Computed values

EV93 predicts that YAuSe2 in R-3m has a calculated smallest direct gap of 2.508 eV.
hybrid DFT (HSE06) predicts that MgCdZn2O4 in I-4m2 (+1% biaxial strain in the (001) plane) has a calculated smallest direct gap of 3.517 eV.
HSE12 predicts that In2S3 in Imm2 ([100] axis strained uniaxially by +2%) has a calculated smallest direct gap of 2.265 eV. As measured, unstrained In2S3 (β, tetragonal, spinel type, I41/amd) has a smallest direct gap of 2.03 eV.
DFT (LDA) gives Ti2Ru3P2 in R3m a calculated smallest direct gap of 0.829 eV.
hybrid DFT (HSE06) gives SrTiP2O8 in P-3 a calculated smallest direct gap of 4.497 eV, a shear modulus (Hill average) of 21.85 GPa, a Young's modulus (Hill average) of 56.61 GPa, an elastic constant C11 of 82.85 GPa, an elastic constant C12 of 12.25 GPa and an elastic constant C13 of 37.99 GPa.
hybrid DFT (HSE06) predicts that B3 MgSe (+0.75% equibiaxial strain in (111)) has a calculated smallest direct gap of 3.542 eV, an energy relative to the unstrained cell of 0.786 meV/atom and a mean in-plane stress, positive in tension of 0.677 GPa. When unstrained MgSe (zincblende, F-43m) is measured, the band gap is 4.0 eV.
mBJ predicts that Ca2PtSe in R-3m (in the Ba2PtSe lattice) has a calculated smallest direct gap of 1.307 eV.
hybrid DFT (HSE06) gives InAl4SbAs4 in R3m a calculated smallest direct gap of 1.352 eV.
hybrid DFT (HSE06) predicts that In3Ga2Al2P7 in I-4m2 has a calculated smallest direct gap of 2.104 eV.
hybrid DFT (HSE06) gives Sr4CaS5 in I4/mmm a calculated smallest direct gap of 3.495 eV, a hole mass (harmonic mean over directions) of 0.533 m_e, a shear modulus (Hill average) of 35.42 GPa, a Young's modulus (Hill average) of 86.83 GPa, an elastic constant C11 of 97.40 GPa and an elastic constant C12 of 40.22 GPa.
hybrid DFT (HSE06) predicts that MgSnP2O8 in C2/m has a calculated smallest direct gap of 5.019 eV.
hybrid DFT (HSE06) gives AuBiOTe in Cmme (at 1.5 GPa) a calculated smallest direct gap of 0.725 eV.
DFT (LDA) predicts that Bi2WO6 in Aea2 has a calculated smallest direct gap of 2.137 eV.
DD-RSH-CAM predicts that GaAl3N4 in C2/m (at 8 GPa) has a calculated smallest direct gap of 5.889 eV. Experiment gives Al0.75Ga0.25N (alloy, wurtzite, P63mc) a band gap of 5.25 eV (film, 300 K, deep-UV photoluminescence).
GW (G0W0 from HSE06) gives CGe2Si5 in I-42m (+2.25% shear strain between [110] and [001]) a calculated smallest direct gap of 0.964 eV.
DD-r2SCANH gives SrCaMgP2 in Cmc2_1 a calculated smallest direct gap of 2.448 eV.
hybrid DFT (HSE06) gives Al3PAsSb in C222 ([010] axis strained uniaxially by -2%) a calculated smallest direct gap of 1.801 eV.
hybrid DFT (HSE06) gives ScInSb2Se6 in R3m a calculated smallest direct gap of 0.894 eV.
DFT-PBEsol predicts that Li2Ba2PAs in P-6m2 has a calculated smallest direct gap of 0.873 eV.
hybrid DFT (HSE06) predicts that WTe2 in R3m has a calculated smallest direct gap of 1.473 eV.
DFT (r2SCAN) predicts that CsNbCl6 in R-3 (at 6 GPa) has a calculated smallest direct gap of 2.531 eV.
DFT (r2SCAN) predicts that Y2CN2O2 in P-3m1 (+3% (0001) biaxial strain, out-of-plane dimension fixed) has a calculated smallest direct gap of 4.204 eV.
hybrid DFT (HSE06) predicts that Li2CsCl3 in Immm has a calculated smallest direct gap of 6.655 eV.
M11 predicts that CsK3Cl4 in Cmmm (+3% equibiaxial strain in (010)) has a calculated smallest direct gap of 10.41 eV.
rev-vdW-DF2 predicts that NaZnTeH in R-3m has a calculated smallest direct gap of 2.061 eV.
DD-r2SCANH gives In3AlP2As2 in Amm2 ([001] axis strained uniaxially by +1%) a calculated smallest direct gap of 1.447 eV.
CAM-B3LYP gives LiInSe2 in R-3m a calculated smallest direct gap of 4.528 eV. When LiInSe2 (orthorhombic, Pna21) is measured, the band gap is 2.86 eV (direct).
RS-DDH gives Ca3PCl3 in Cmmm a calculated smallest direct gap of 3.461 eV.
hybrid DFT (HSE06) predicts that InAl2N3 in P-3m1 ([1-100] axis strained uniaxially by +3%) has a calculated smallest direct gap of 3.890 eV.
hybrid DFT (HSE06) predicts that RbK2LaBr6 in R3 has a calculated smallest direct gap of 5.910 eV.
hybrid DFT (HSE06) predicts that Cd5S4Te in I-4m2 has a calculated smallest direct gap of 1.396 eV. Experiment gives CdS0.8Te0.2 (alloy, wurtzite, P63mc) an optical gap of 2.0 eV (film, direct allowed transition, optical transmission).
hybrid DFT (HSE06) predicts that vacancy-ordered double perovskite Cs2TeI6 has a calculated smallest direct gap of 2.335 eV.